Calculated properties

Compound  Space group  System  Theory  Remark  Result  measured
MgSeO3  Pnma  native oxygen interstitial  r2SCAN with HSE06 band edges  -  transition level above valence band (-1/-2) 3.60 eV; transition level below conduction band (-1/-2) 2.02 eV  -
SrMg2S3  P-3m1  strontium vacancy  r2SCAN with HSE06 band edges  further charges may be stable  transition level above valence band (+2/-2) 0.78 eV; transition level below conduction band (+2/-2) 2.76 eV  -
Zr2CN(110) surface  P4/mmm  Zr2CN-terminated, with Zr2CN beneath  r²SCAN  -  surface energy 1.56 J/m²  -
cubic perovskite CsCaF3  Pm-3m  native fluorine interstitial, in the growth that favours it most  r2SCAN with HSE06 band edges  -  formation energy with Fermi level at valence band top (charge +1) 0.93 eV; formation energy with Fermi level at valence band top (charge 0) 1.54 eV; formation energy with Fermi level at valence band top (charge -1) 4.25 eV  -
V6CrMn  Amm2  (011) surface, ending in VMn over VCr  r²SCAN  -  work function 3.92 eV  -
Ga3AlP4  P-43m  phosphorus-on-aluminum antisite  HSE  -  transition level above valence band (+2/+1) 1.31 eV; transition level below conduction band (+2/+1) 0.98 eV; transition level above valence band (+1/0) 1.36 eV; transition level below conduction band (+1/0) 0.93 eV; transition level above valence band (0/-1) 2.23 eV; transition level below conduction band (0/-1) 0.06 eV  -
alpha-GeTe  R3m  silicon on the germanium site, in the growth that favours it most  r2SCAN+rVV10 with HSE06 band edges  -  formation energy with Fermi level in mid gap 0.69 eV  -
anti-CdI2-type Ti2O  P-3m1  (10-10) surface, ending in half a plane of O over Ti  r²SCAN  -  surface energy 2.31 J/m²  -
In6Bi(11-20) surface  R-3  In-terminated, with In and In beneath  r²SCAN  -  tensile surface stress averaged over directions 0.0 N/m  -
Sc2PtZn  Fm-3m  (100) surface, ending in 2 Sc over PtZn  r²SCAN  -  work function 3.61 eV  -
Bi2Cu2O2TeS  P4mm  (100) surface, ending in BiCuOS over BiCuOTe, from the bulk band edges  r²SCAN  -  ionization potential 4.10 eV  -
PdF4  Fdd2  hydrogen at an interstitial site, in equilibrium with the phases into which the crystal would decompose  r2SCAN with HSE06 band edges  -  formation energy with Fermi level in mid gap 0.46 eV  -
AuInS  P21/c  hydrogen at an interstitial site  r2SCAN with HSE06 band edges  further charges may be stable  transition level above valence band (+1/-1) 1.27 eV; transition level below conduction band (+1/-1) 0.12 eV  -
Ti5Si3  P63/mcm  dilute Sr solute  r²SCAN  it replaces Ti  heat of solution at saturation 3.05 eV; change of volume 16.3 Å³ per solute atom  -
CaAuSn  F-43m  Au_i migration, path: the easiest  r2SCAN on a learned potential's paths  -  migration barrier 1.22 eV  -
fluorite-type AuGa2(100) surface  -  terminated by a half layer of Au, with 2 Ga beneath  r²SCAN  -  work function 4.62 eV  -
orthorhombic Ca2Si  -  native silicon interstitial  r2SCAN with HSE06 band edges  -  unpaired electrons (charge +2) 0.00; unpaired electrons (charge +1) 1; unpaired electrons (charge 0) 0.00  -
BiSb3Te6  R-3m  -  r2SCAN+rVV10  -  theoretical least direct gap with spin-orbit coupling 0.22 eV  BiSb3Te6 (alloy, R-3m): band gap 0.17 eV (FTIR absorption edge)
MgCuAs  P4/nmm  (100) surface, ending in MgCuAs over MgCuAs  r²SCAN  -  outer atoms move out from slab middle (Mg) -0.18 Å; outer atoms move out from slab middle (Cu) -0.23 Å; outer atoms move out from slab middle (As) 0.12 Å  -
BaBi2O6  P-31m  Co on Bi's site, in equilibrium with the phases into which the crystal would decompose  r2SCAN with HSE06 band edges  further charges may be stable  formation energy with Fermi level in mid gap 1.42 eV  -
Ca2RhZn3(01-12) surface  R-3m  terminated by a half layer of Zn, with Ca beneath  r²SCAN  -  outer atoms move out from slab middle (Zn) -0.31 Å  -
Bi2CoO3(SO4)  Pbcm  (100) facet, terminated by a half layer of O, with S, a half layer of O and 2 O beneath, from the bulk band edges  HSE  -  electron affinity 4.04 eV  -
NaPrTe2  Fd-3m  neodymium on the praseodymium site, in the growth that favours it most  r2SCAN+rVV10 with HSE06 band edges  -  formation energy with Fermi level at valence band top (charge 0) 0.01 eV  -
Hf0.75Sn0.25O2  P21/c  random alloy  HSE  -  theoretical band gap with spin-orbit coupling 5.01 eV  -
NiSi2  Fm-3m  neutral silicon vacancy, Si-rich  r²SCAN  -  formation energy 0.28 eV  -
InGaZnO4  P2/m  zinc-on-gallium antisite neighboring hydrogen at an interstitial site, an ordered alloy  HSE  -  binding energy (positive if they attract) (Zn_Ga(0) + H_i(+1) → Zn_Ga–H_i(+1)) 0.12 eV; binding energy (positive if they attract) (Zn_Ga(-1) + H_i(+1) → Zn_Ga–H_i(0)) 0.61 eV  -
La2GaN3  C2/c  gallium-on-nitrogen antisite, site 4e at 0 0.99 0.25  r2SCAN with HSE06 band edges  further charges may be stable  transition level above valence band (+4/+2) 1.43 eV; transition level below conduction band (+4/+2) 1.20 eV; transition level above valence band (+2/+1) 1.43 eV; transition level below conduction band (+2/+1) 1.19 eV; transition level above valence band (+1/0) 1.47 eV; transition level below conduction band (+1/0) 1.16 eV  -
Hf6C4As  Cmcm  As_Hf–Hf_As double antisite, charge: 0  r²SCAN  -  energy to exchange two nearby atoms 7.24 eV  -
Mg3VO4  P2/c  -  r2SCAN+U  -  formation energy -2.81 eV per atom  -
InTa(PO4)2(SO4)  Cc  oxygen vacancy, site 4a at 0.44 0.45 0.36, in the growth that favours it most  r2SCAN with HSE06 band edges  further charges may be stable  formation energy with Fermi level in mid gap 1.34 eV  -
C6H6CdN10O2S  P-1  -  r2SCAN+rVV10  -  exfoliation energy 14.6 meV/Å²; exfoliation energy 19 meV/atom; layer ionisation energy 5.55 eV; layer electron affinity 2.31 eV  -
Cu0.25Ag0.75GaS2  I-42d  random solid solution  r²SCAN  -  formation energy -0.64 eV per atom  -